{"compound": "wurtzite AlN", "space_group": "P63mc", "method": "PBE", "theoretical band gap Eg [eV]": 4.06, "expt.": "band gap = 6.3 eV (hexagonal)"}
{"compound": "BiPb2NbO6", "space_group": "Pmm2", "method": "r2SCAN", "electron effective mass [mₑ]": 0.57}
{"compound": "CaCu5-type LaNi5", "space_group": "P6/mmm", "system": "at 16 GPa", "method": "vdW-DF", "average DOS within approximately ±0.2 eV of the Fermi level [states/eV per atom]": 1.205}
{"compound": "orthorhombic CoMgO2", "space_group": "Pmmm, No. 47", "system": "+1% biaxial strain in the (100) plane", "method": "LDA", "remark": "doubtful", "average DOS within approximately ±0.4 eV of the Fermi level [states/eV per atom]": 0.726}
{"compound": "trigonal ZnPbSSe", "space_group": "P3m1, No. 156", "method": "PBEsol+U", "electron effective mass [mₑ]": 0.41}
{"compound": "Mo2ZrO8", "system": "atomically thin sheet, +0.8% uniaxial strain in its plane, at right angles to a shortest lattice vector", "method": "PBEsol", "electron affinity [eV]": 5.55}
{"compound": "GaS", "space_group": "P-6m2", "method": "PBE+D3(BJ)", "remark": "without LO-TO splitting", "highest phonon wavenumber at q = 0 (without LO–TO splitting) [cm⁻¹]": 359, "expt.": "GaS (β, P63/mmc): highest zone-centre phonon = 359.9 cm⁻¹ (298 K, A1g mode, Raman)"}
{"compound": "trigonal LuLaO3", "space_group": "P3m1, No. 156", "method": "SevenNet-l3i5 (machine-learned potential)", "remark": "without LO-TO splitting", "highest phonon wavenumber at q = 0 (without LO–TO splitting) [cm⁻¹]": 509}
{"compound": "wurtzite GaN", "space_group": "P63mc", "method": "PBEsol", "remark": "without LO-TO splitting", "highest phonon wavenumber at q = 0 (without LO–TO splitting) [cm⁻¹]": 698, "expt.": "highest zone-centre phonon = 692 cm⁻¹ (300 K, inelastic x-ray scattering)"}
{"compound": "orthorhombic LaSbN2I2", "space_group": "Pmm2, No. 25", "method": "vdW-DF", "remark": "doubtful", "average DOS within approximately ±0.2 eV of the Fermi level [states/eV per atom]": 0.567}
{"compound": "monoclinic PdPt3GeSi3", "space_group": "Pm, No. 6", "system": "-0.5% biaxial strain in the (100) plane", "method": "PET-OMAD-S (machine-learned potential)", "volume per atom [Å³/atom]": 15.0}
{"compound": "NbSe2", "system": "atomically thin sheet, +1% uniaxial strain in its plane, at right angles to a shortest lattice vector", "method": "PBE", "electron work function [eV]": 5.54}